Computed values

PtNi2 (I4/mmm)
functional: PET-OMat-S (machine-learned potential)
volume per atom: 12.5 A^3/atom

trigonal InAlN2 (P3m1)
functional: PBE
volume per atom: 13.2 A^3/atom

orthorhombic GeTiO4 (Cmmm)
functional: PBE
volume per atom: 10.3 A^3/atom

alpha-titanium (P6_3/mmc)
functional: PBE
volume per atom: 17.3 A^3/atom
experiment: volume = 17.66 Å³/atom (diffraction)

orthorhombic Au2GeS3 (Imm2)
functional: r2SCAN
remark: doubtful: it relaxed to a cell whose proportions differ from the given one's by over 8%
volume per atom: 23.1 A^3/atom

4H-silicon (P6_3/mmc)
functional: CHGNet 0.3.0 (machine-learned potential)
volume per atom: 20.3 A^3/atom
experiment: Si (Fd-3m): volume = 20.02 Å³/atom (298 K, diffraction)

trigonal Sr3CaNb2O9 (P-3m1)
functional: r2SCAN+rVV10
volume per atom: 14.0 A^3/atom

B6N5Sb (P-62m)
functional: LDA
volume per atom: 10.5 A^3/atom